compound & symmetry & system & observed & functional & remark & result \\
\hline
NaAg2ScCl6 & R-3 & - & - & HSE & doubtful: the cell may not be fully relaxed & theoretical smallest direct gap 4.788 eV \\
PtNi₃ & R-3m, No. 166 & - & Ni0.75Pt0.25 (alloy): saturation moment per atom = 0.44 μB & HSE & - & net moment 0.76 μB/atom \\
Rb₂NaInI₄ & P2/m, No. 10 & - & - & DD-r2SCANH & - & theoretical smallest direct gap 4.683 eV \\
Cd₂CoSn & P6₃/mmc, No. 194 & - & - & HSE & - & volume 18.6 Å³/atom \\
Al₂NP & Pmc2₁, No. 26 & - & - & r2SCAN+D3(BJ) & - & hole mass (harmonic mean over directions) 0.445 m_e \\
HfSn3S7Se & R3m & - & - & GGA-PBEsol & - & lowest optical phonon at the zone centre (negative if imaginary) 32.13 cm⁻¹ \\
Si₂O₃ & P2₁/c, No. 14 & - & - & HSE & - & theoretical band gap 1.75 eV \\
CaBeAsH & P3m1, No. 156 & - & - & MACE-MPA-0 (machine-learned potential) & - & shear modulus (Hill average) 49.10 GPa; Young's modulus (Hill average) 118.5 GPa; elastic constant C11 168.4 GPa; elastic constant C12 48.35 GPa; elastic constant C13 28.48 GPa; elastic constant C33 92.21 GPa \\
RbVI₆ & C2/m, No. 12 & - & - & GGA-PBEsol & - & density 4.708 g/cm³; mean distance to the nearest neighbour 2.810 Å; lattice constant a 11.46 Å; lattice constant c 9.424 Å; β of the conventional cell 125.2 °; mean distance from the I site to its first shell of neighbours 2.672 Å \\
brownmillerite Sr₂In₂O₅ & Ima2, No. 46 & - & volume = 15.46 Å³/atom (diffraction) & r²SCAN & - & volume 15.6 Å³/atom \\
monoclinic Ga₂S₃ & - & - & band gap = 3.2 eV & DD-RSH-CAM & - & theoretical smallest direct gap 3.537 eV \\
Mg₄ZnSe₅ & R3m, No. 160 & -1.5% uniaxial strain along [1-100] & - & HSE & - & theoretical smallest direct gap 2.944 eV; energy relative to the unstrained cell 0.962 meV/atom; uniaxial stress, positive in tension -0.787 GPa \\
Y₄CuAg₃Sn₂ & Cm, No. 8 & - & - & r²SCAN & - & energy of formation -0.50 eV/atom \\
RbKCdS₂ & I-4m2, No. 119 & - & - & GGA-PBEsol & without LO-TO splitting & top optical phonon 307 cm-1 \\
NaAlPH & P6₃mc, No. 186 & at 5 GPa & - & r²SCAN & - & static permittivity 8.3 \\
Pd₅AgSe & P4/mmm, No. 123 & - & - & r²SCAN & - & phonon-limited resistivity at 300 K 12.4 μΩ cm \\
InAt₃ & C2/m, No. 12 & - & - & PET-MAD-S 1.6+D3(BJ) (machine-learned potential) & - & bulk modulus 21 GPa \\
ScIn₂N₃ & Cmc2₁, No. 36 & - & - & DFT-LDA & - & mean electron mass 0.22 m_e \\
LiAlS2 & P-3m1 & - & - & r2SCAN+D3(BJ) & - & energy of formation -1.50 eV/atom \\
Ge₂Sn₇C & R3m, No. 160 & - & - & HSEsol & - & volume 27.8 Å³/atom \\
ZnHfN2 & R-3m & - & - & r2SCANh & - & theoretical smallest direct gap 3.782 eV \\
Ge₂SnS₂Te & P3m1, No. 156 & - & - & r²SCAN & - & energy of formation -0.18 eV/atom \\
Ag₂In₂TeS₃ & C2, No. 5 & - & - & r²SCAN & - & mean electron mass 0.11 m_e \\
In₂Al₅As₄Bi₃ & R3m, No. 160 & - & - & HISS & - & volume 27.7 Å³/atom \\
YRhNiB₂C & I-4m2, No. 119 & - & - & LAK & - & theoretical band gap 0.00 eV \\
GaAl₄As₅ & Cm, No. 8 & - & - & GFN1-xTB (tight binding) & without LO-TO splitting & top optical phonon 350 cm-1 \\
Sc₂GaAlN₄ & I-4, No. 82 & +2.4% biaxial strain in the (001) plane & - & r²SCAN & - & lattice constant a 4.812 Å; lattice constant c 8.786 Å; density 3.962 g/cm³; mean distance to the nearest neighbour 1.970 Å; shortest distance from Ga to its first shell of neighbours 1.982 Å; longest distance from Ga to its first shell of neighbours 1.982 Å \\
B₂PSb & R3m, No. 160 & - & - & GGA-PBEsol & - & energy of formation 0.13 eV/atom \\
In3P2Sb & P-4m2 & - & - & WC & - & theoretical band gap 0.00 eV \\
Zr₂MgIn & Pmmm, No. 47 & - & - & LAK & - & density of states within about 0.2 eV of the Fermi level 0.730 states/eV per atom; mean Fermi velocity 3.406 10⁵ m/s \\
B2 RhIn & - & +1.6% biaxial strain in the (110) plane & unstrained RhIn (Pm-3m): volume = 16.32 Å³/atom (diffraction) & HISS & - & volume 16.4 Å³/atom \\
TaPt₂ & Cmcm, No. 63 & +1.5% shear strain between [001] and [100] & - & r²SCAN & - & density of states within about 0.2 eV of the Fermi level 0.356 states/eV per atom; energy relative to the unstrained cell 1.076 meV/atom; shear stress 1.467 GPa \\